| formula | symmetry | case | theory | remark | result | measured |
|---|---|---|---|---|---|---|
| Mg6Pb2Si | Immm | - | DFT-r2SCAN | - | magnetization M 0.00 μB/atom | - |
| Zr(SO4)2 | P-3m1, No. 164 | - | DFT-HSE06 | - | calculated smallest direct gap 5.56 eV | - |
| Hg3CoO2F6 | R-3m, No. 166 | - | r2SCAN+rVV10 | - | heat of formation -1.47 eV/atom | - |
| Mn7Ga | Im-3m | - | DFT-r2SCAN | - | magnetization M 0.48 μB/atom | - |
| LiB6S3 | C2/m | - | DFT-PBE | - | elastic shear modulus 61 GPa; Young's modulus 154 GPa | - |
| K2BaHfO4 | P2/c, No. 13 | - | DFT-r2SCAN | - | magnetization M 0.00 μB/atom | - |
| AgInTe2 | Pma2, No. 28 | - | r2SCAN+rVV10 | - | magnetization M 0.00 μB/atom | - |
| LaFeSiO5 | C2/c, No. 15 | - | r2SCAN+U | - | heat of formation -2.97 eV/atom | - |
| InCrS2 | R3m | - | r2SCAN+rVV10 | - | average volume per atom 19.7 Å^3/atom | - |
| Ni3Zn2B | Immm, No. 71 | - | DFT-r2SCAN | - | magnetization M 0.00 μB/atom | - |
| BiMnTaO6 | P312, No. 149 | - | the learned potential PET-OMATPES | - | ΔE_MLIP (lowest alternative structure found minus the crystal, each at its MLIP-relaxed geometry) -1 meV per atom | - |
| SrMn2O4 | Ama2, No. 40 | double counting: following, kelvin: 1200 | PBEsol+DMFT at 1200 K, paramagnetic | - | E_g (DMFT, paramagnetic) 1.8 eV; largest long-time local moment (z component, paramagnetic DMFT) 3.9 Bohr magnetons; largest single-axis instantaneous local moment from dynamical mean-field theory 3.98 Bohr magnetons | - |
| MgMn19O20 | I-4, No. 82 | transition: Curie | r2SCAN+U linear response | - | Curie-Weiss temperature from linear response -999 K | - |
| Na2NiC2 | P-3m1 | - | r2SCAN+rVV10 | - | volumetric mass density 2.60 g cm⁻³; energy relative to the most stable decomposition products 103 meV per atom; cohesive energy 4.42 eV/atom | - |
| Tl4SiO4 | P-3, No. 147 | - | DFT-r2SCAN | - | magnetization M 0.00 μB/atom | - |
| HfNbTe | P4/nmm | - | r2SCAN+rVV10 | - | heat of formation -0.55 eV/atom | - |
| CsPbBr3 | Cmcm, No. 63 | - | HSEsol | - | calculated smallest direct gap 3.53 eV; volumetric mass density 5.14 g cm⁻³; energy relative to the most stable decomposition products 6 meV per atom | CsPbBr3 (orthorhombic, Pnma): density = 4.86 g/cm³ |
| K2LaBr5 | Pnma, No. 62 | - | DFT-HSE06 | - | calculated smallest direct gap 5.31 eV | - |
| Ta2W8Al5 | Cmmm, No. 65 | - | DFT-PBE | - | heat of formation -0.08 eV/atom | - |
| Y2ScH3Te3 | P-62m, No. 189 | - | r2SCAN+rVV10 | - | bulk modulus B 77 GPa | - |
| Ti3Co5B2 | P4/mbm, No. 127 | - | DFT-r2SCAN | - | heat of formation -0.48 eV/atom | - |
| Ca4Pt5Au3 | P2/m, No. 10 | - | DFT-r2SCAN | - | average volume per atom 19.5 Å^3/atom | - |
| Cu3TeS3Cl | R3m, No. 160 | - | r2SCAN+rVV10 | - | heat of formation -0.32 eV/atom | - |
| Ni2SiO4 | Fd-3m, No. 227 | - | DFT-HSE06 | - | average volume per atom 9.3 Å^3/atom | volume = 9.30 Å³/atom (296 K, diffraction) |
| SrCaSi2N4 | Pc, No. 7 | - | DFT-HSE06 | - | calculated smallest direct gap 5.00 eV | - |
| MnTiI2Cl2 | C2/c | - | r2SCAN+U+rVV10 | the magnetic order is undecided | maximum on-site magnetic moment 4.48 Bohr magnetons; magnetization 0.00 T | - |
| NaCrF6 | R-3, No. 148 | - | r2SCAN+U | - | calculated smallest direct gap 0.87 eV | - |
| Ba2FeTiO6 | R3m, No. 160 | - | DFT-r2SCAN | - | volumetric mass density 5.94 g cm⁻³; energy relative to the most stable decomposition products -1 meV per atom; cohesive energy 5.88 eV/atom | - |
| MgMnNbVO6 | R3 | - | DFT-r2SCAN | - | average volume per atom 10.9 Å^3/atom | - |
| ZrPtAl | P-6m2, No. 187 | - | DFT-r2SCAN | - | average volume per atom 17.9 Å^3/atom | - |
| Hf4Os3Ir | Im-3m | - | DFT-r2SCAN | - | heat of formation -0.80 eV/atom | - |
| Sc3Pb | Pm-3m, No. 221 | - | DFT-r2SCAN | - | maximum on-site magnetic moment 0.68 Bohr magnetons; magnetization 0.34 T; absolute spin polarisation at the Fermi level 61 %; energy of the lowest non-ferromagnetic order relative to the ferromagnetic state 50 meV per magnetic atom | - |